C18H20 (P-1): calculated and measured properties

### Volume
| source | value | notes |
|---|---|---|
| lab | 9.22 Å³/atom | 291 K, diffraction |
| r2SCAN+rVV10 | 8.48 Å³/atom | calculated |